{"compound": "KYCuO3", "space_group": "Imm2", "method": "r2SCAN meta-GGA", "energy of formation [eV/atom]": -2.07}
{"compound": "antiperovskite Ca3BiN", "method": "SevenNet-l3i5 (machine-learned potential)", "bulk modulus [GPa]": 54}
{"compound": "Na2YAuCl6", "space_group": "Fm-3m", "system": "at 6 gigapascals", "method": "optB88-vdW", "hole mass (harmonic mean over directions) [m_e]": 0.633}
{"compound": "In4GaAlAs6", "space_group": "Cm", "system": "at 4 gigapascals", "method": "r2SCANh", "computed smallest direct gap [eV]": 1.260}
{"compound": "Si", "space_group": "P63/mmc", "method": "DFT-LDA", "remark": "doubtful", "mean Fermi velocity [10⁵ m/s]": 14.00}
{"compound": "Ti2SiGe", "space_group": "P21/m", "system": "-0.5% isotropic strain within the (001) plane", "method": "DFT (PBEsol)", "volume [Å³/atom]": 15.0}
{"compound": "TiPtS2Se2", "space_group": "P2/m", "system": "same cell size and shape as HfPtS2Se2", "method": "PBE+D3(BJ)", "mean distance to the nearest neighbour [Å]": 2.469, "mean distance from the Ti site to its 6 nearest neighbours [Å]": 2.504}
{"compound": "InGaN2", "space_group": "P3m1", "system": "-1% isotropic strain within the (0001) plane", "experiment": "In0.5Ga0.5N (alloy, wurtzite, P63mc): band gap = 1.75 eV (film, 295 K, optical absorption)", "method": "HSE06@PBE", "computed band gap [eV]": 1.35}
{"compound": "YSc6AlN8", "space_group": "C2/m", "system": "+1.6% uniaxial strain along [001]", "method": "PET-OMAD-S (machine-learned potential)", "volume [Å³/atom]": 11.3}
{"compound": "CuAu-I-type PtMn", "system": "P = 10 GPa, initial space group P4/mmm", "experiment": "PtMn (P4/mmm) at ambient pressure: ordered moment = 4.3 μB (for Mn, neutron diffraction)", "method": "DFT (PBEsol)", "density of states within about 0.2 eV of the Fermi level [states/eV per atom]": 0.607, "spin polarisation near the Fermi level [%]": -8.06, "largest spin moment on one atom [μB]": 3.615}
{"compound": "Li2LuCl5", "space_group": "I4/m", "system": "-0.75% uniaxial strain along [110]", "method": "DFT-LDA", "computed band gap [eV]": 4.59}
{"compound": "cubic RbPbI3", "space_group": "Pm-3m", "method": "DFT (PBEsol)", "lowest optical phonon at the zone centre (negative if imaginary) [cm⁻¹]": -30.24, "birefringence (extraordinary less ordinary index)": 0.000}
{"compound": "BaCd3S4", "space_group": "Pm-3m", "method": "MACE-MPA-0 (machine-learned potential)", "bulk modulus [GPa]": 54}
{"compound": "α-Si3N4", "system": "-1% isotropic strain within the (10-10) plane", "experiment": "unstrained Si3N4 (P31c): volume = 10.49 Å³/atom (diffraction)", "method": "DFT (PBEsol)", "volume [Å³/atom]": 10.4}
{"compound": "GaAs", "system": "-1% [111] uniaxial strain", "experiment": "unstrained GaAs (F-43m): volume = 22.59 Å³/atom (diffraction)", "method": "MACE-MPA-0 (machine-learned potential)", "volume [Å³/atom]": 23.5}
{"compound": "WMoTe4", "space_group": "P-6m2", "method": "PBE+D3(BJ)", "shear modulus (Hill average) [GPa]": 40.76, "Young's modulus (Hill average) [GPa]": 95.48, "elastic constant C11 [GPa]": 138.8, "elastic constant C12 [GPa]": 26.90, "elastic constant C13 [GPa]": 15.36}